Calculated properties

Calculations on AlB2N2P (Cm) (-0.5% uniaxial strain along [001]) with HSE06@PBE yield a calculated smallest valence-to-conduction band gap at the same k-point of 2.883 eV.

Calculations on lambda-MnO2 (collinear AFM, moments changing sign from one (001) plane to the next) with GGA-PBEsol yield a calculated smallest valence-to-conduction band gap at the same k-point of 1.184 eV. Measurements on MnO2 (P42/mnm) find a band gap of 0.26 eV (powder).

Calculations on tetragonal NaAuTe (P4/nmm) with r2SCANh yield a calculated smallest valence-to-conduction band gap at the same k-point of 0.553 eV.

With mBJ, we obtain for HfZr2TiO8 (I-42m) (+3% uniaxial strain along [100], other dimensions held) a calculated smallest valence-to-conduction band gap at the same k-point of 4.396 eV.